Formula  Space group  System  observed  Theory  Volume [Å^3/atom]
ZnTe  P6_3mc  (0001) biaxial strain, ε = +1%  unstrained ZnTe (F-43m): volume = 28.22 Å³/atom (diffraction)  LDA  28.3
MgSn5O6  P4mm  (001) biaxial strain, ε = +1.5%  -  r2SCAN+D3(BJ)  17.6